DFT results

C$_{36}$CrSi$_{35}$ (P3m1)
functional: r2SCAN meta-GGA
ΔH$_{f}$: -0.26 eV atom⁻¹

AlGd$_{2}$Ru$_{3}$ (P6$_{3}$/mmc)
functional: r2SCAN meta-GGA
elongation ratio of the Wulff shape: 1
flatness of the equilibrium crystal shape: 1.07
Wulff area fraction of the main facet family: 23 %
area-weighted mean surface energy from the Wulff construction: 1.72 J/m^2
E$_{form}$ (5 nm NP): -0.194 eV atom⁻¹
Wadell sphericity of the Wulff polyhedron: 0.98

Cl4 F1 U1 (I4/m), (310) surface plane
functional: r2SCAN+rVV10
γ$_{surf}$: 0.11 J/m^2

Cu$_{2}$GeS$_{4}$Sr (P3$_{2}$21)
functional: r2SCAN+rVV10
V/N: 20.4 Å³/atom
experiment: Cu2GeS4Sr (P32): volume 20.81 Å³/atom (diffraction)

CsGaS$_{2}$-mC16, gap: HSE06, wavelength: 589, thickness: 500
functional: an independent-particle absorption spectrum (r2SCAN, shifted to HSE06's gap)
computed blueshift of the optical absorption onset from the electronic band gap: 0.24 eV
RI at 589 nm: 2.01
Δn at 589 nm: 0.121

Au$_{2}$O$_{4}$Sr (I4$_{1}$/a)
functional: r2SCAN+rVV10
calculated density: 9.37 g/cc
formation energy with respect to competing phases: -218 meV/atom
cohesive energy: 4.28 eV atom⁻¹

Fe$_{3}$GeTa$_{2}$ (P6$_{3}$/mmc)
functional: r2SCAN+rVV10
V/N: 13.5 Å³/atom

YRh2 (P63/mmc)
functional: r2SCAN+rVV10
calculated density: 9.37 g/cc
formation energy with respect to competing phases: 35 meV/atom
cohesive energy: 6.06 eV atom⁻¹
Fermi-level density of states: 0.57 per eV per atom

ordered Hf$_{0.25}$Zr$_{0.75}$O$_{2}$ (I$\bar{4}$2m), native O interstitial
functional: r2SCAN, against HSE06's band edges
donor depth below E$_{c}$: 4.66 eV
acceptor charge transition level referenced to the VBM: 2.23 eV
depth of the deepest CTL from the closest band edge: 2.23 eV

Ba7Bi3O2 (I4/mmm), (001) surface
functional: r2SCAN meta-GGA
r2SCAN molecular adsorption energy of H$_{2}$: -0.12 eV

BaInP (Pnma)
functional: r2SCAN meta-GGA
V/N: 30.5 Å³/atom

BiGa$_{7}$O$_{28}$Si$_{8}$ (P1)
functional: r2SCAN meta-GGA
ΔH$_{f}$: -2.50 eV atom⁻¹

Bi$_{2}$SnTe$_{4}$ (R$\bar{3}$m)
functional: HSE06 hybrid DFT
remark: without spin-orbit coupling
computed bandgap: 0.96 eV

D019 Fe$_{3}$Sn (P6$_{3}$/mmc), (0001) facet
functional: the study of adsorption in BEEF-vdW (on RPBE's structures)
BEEF-vdW ensemble spread of the O* binding energy: 0.22 eV

BaPd$_{2}$Se$_{4}$ (P2$_{1}$/m), (10$\bar{2}$) facet
functional: r2SCAN meta-GGA
VBM depth below vacuum: 4.77 eV

Cu$_{8}$IrO$_{40}$Ti$_{15}$ (P1)
functional: HSE06 hybrid DFT
V/N: 10.6 Å³/atom